Crystal & Symmetry & Case & Theory & Remark & Result & measured \\
\hline
pyrochlore Sc2Si2O7 & - & - & DFT (r2SCAN) & - & ε_elec from r2SCAN 4.11 & - \\
Cd2ZnTe3 & Cc, monoclinic & Li at the Cd position (Li_Cd) & a hydrogen-like model (on r2SCAN+rVV10's band mass) & a hydrogen-like estimate & acceptor charge transition level referenced to the VBM 0.05 eV; ionization energy of the deepest defect level, measured from the nearer band edge 0.05 eV & - \\
Y6Bi17RhO36 & P1, triclinic & - & DFT (r2SCAN) & - & shear modulus μ 24 GPa; E-modulus 62 GPa & - \\
CuAlTeS & Cc & - & r2SCAN+rVV10, without spin-orbit coupling, averaged at 300 K, over all directions & - & ⟨mh*⟩ 0.57 m_0 & - \\
Fe5Ni6Si & Pmmm, orthorhombic & - & DFT (r2SCAN) & - & largest local moment 2.98 Bohr magnetons; Js 1.52 T; magnitude of the spin polarization at the Fermi level 53 %; energetic preference for ferromagnetism over the lowest-lying alternative ordering 13 meV per magnetic atom & - \\
ramsdellite TiO2 & Pnma, orthorhombic & (410) surface & r2SCAN+U & - & E_surf 1.06 J/m^2 & TiO2 (rutile, P42/mnm): mean surface energy = 2.2 J/m² (surface enthalpy) \\
Sc2GeO5 & C2/c, monoclinic & - & hybrid DFT (HSE06) & - & computed direct gap Eg^dir 6.12 eV; computed electronic band gap Eg with SOC included 6.12 eV; density ρ 4.03 g/cm^3; signed distance to the hull of all other phases (positive above) 49 meV atom⁻¹ & - \\
Ba3MoN3 & R-3, rhombohedral & (0001) surface & DFT (r2SCAN) & - & vacuum work function 2.40 eV & - \\
Zr4Cu2N & Fd-3m, cubic & neutral N monovacancy (V_N), N-rich & DFT (r2SCAN) & - & defect formation energy 4.81 eV & - \\
InSiAs & Imm2, orthorhombic & Li interstitial (Li_i) & a hydrogen-like model (on r2SCAN+rVV10's band mass) & a hydrogen-like estimate & donor CTL below the CB minimum 0.02 eV; ionization energy of the deepest defect level, measured from the nearer band edge 0.02 eV & - \\
cristobalite-type BPO4 & I-4, tetragonal & face: (1 0 0), atoms: as cut & a search for surface states (r2SCAN) & - & computed total in-gap energy width of surface states 6.62 eV; computed extent of occupied surface states into the band gap 3.11 eV; computed intrusion of empty surface bands into the bulk gap 3.51 eV & - \\
Mn2GaC MAX phase & P6_3/mmc, hexagonal & (0001) surface & RPBE & on the Mn side of (0001), next to Mn & final-state energy EFS for N2 dissociation (adjacent fragments, RPBE) 0.97 eV & - \\
La4Rh3 & I-43d & (110) surface & DFT (r2SCAN) & - & E_surf 0.88 J/m^2 & - \\
CaRu4B4 & P4_2/n, tetragonal & - & DFT (r2SCAN) & - & net magnetization 0.00 μB/atom & - \\
MgB7 & Imma, orthorhombic & - & r2SCAN+rVV10 & - & density ρ 2.64 g/cm^3; signed distance to the hull of all other phases (positive above) -32 meV atom⁻¹; E_coh 5.90 eV/atom & density = 2.59 g/cm³ (MgAlB14 type, powder) \\
YAlO3 perovskite & - & - & DFT (r2SCAN) & - & volume 10.2 Å³ per atom & YAlO3 (P63/mmc): volume = 12.34 Å³/atom (diffraction) \\
Ta7Mo5 & Cmmm, orthorhombic & - & DFT (r2SCAN) & - & bulk elastic modulus 230 GPa & - \\
ErPd5Si & P4/mmm, tetragonal & - & DFT (r2SCAN) & - & volume 16.1 Å³ per atom & - \\
Sc8MgC5 & C2/m, monoclinic & - & DFT (r2SCAN) & - & shear modulus μ 60 GPa; E-modulus 147 GPa & - \\
Hf2SnN MAX phase & - & - & DFT (r2SCAN) & - & E_form of the lowest-energy stoichiometric antisite pair 3.24 eV & - \\
Ag2CdSiTe2Se2 & Fmm2, orthorhombic & neutral Se monovacancy (V_Se), Se-rich & r2SCAN+rVV10 & - & defect formation energy 2.12 eV & - \\
CsInTe & Cmcm, orthorhombic & - & hybrid DFT (HSE06) & - & computed energy band gap 0.00 eV & - \\
CdGa2Se2S2 & C2, monoclinic & - & r2SCAN+rVV10 & - & computed direct gap Eg^dir 2.26 eV & - \\
quaternary Heusler VFeCoSi & - & - & DFT (r2SCAN) & - & net magnetization 0.50 μB/atom & VFeCoSi (alloy, Fm-3m): saturation moment per atom = 0.525 μB (film, 10 K, saturation magnetisation) \\
HfCu2 & P6/mmm, hexagonal & - & DFT (r2SCAN) & - & volume 14.8 Å³ per atom & - \\
Hf5MnZn4 & P4/mmm, tetragonal & (105) surface, nonmagnetic calculation & DFT (r2SCAN) & - & E_surf 2.04 J/m^2 & - \\
HfPd5 & C2/m, monoclinic & (13-1) surface & r2SCAN+rVV10 & - & vacuum work function 4.73 eV & - \\
huanzalaite (MgWO4) & - & - & NEVPT2 & - & E(³T_2) of Ni²⁺ 0.923 eV; Ni²⁺ ³T_1(F) absorption band energy 1.61 eV; Ni²⁺ ³A_2 → ³T_1(P) transition energy 3.25 eV & - \\
AlSb2Se2Cl4 & P-1, triclinic & (101) surface, slab: large & r2SCAN+rVV10 & - & ΔE_ads(CO) with the XC functional of this run -0.23 eV & - \\
Y2CrSbO7 & Imma, orthorhombic & - & r2SCAN+U & - & density ρ 5.82 g/cm^3; signed distance to the hull of all other phases (positive above) -13 meV atom⁻¹ & - \\
K2MgNiF6 & Fm-3m, cubic & - & r2SCAN+U & - & formation energy per atom -3.13 eV/atom & - \\
PbTiO4 & I4_1/a, tetragonal & - & hybrid DFT (HSE06) & - & computed energy band gap 2.80 eV & - \\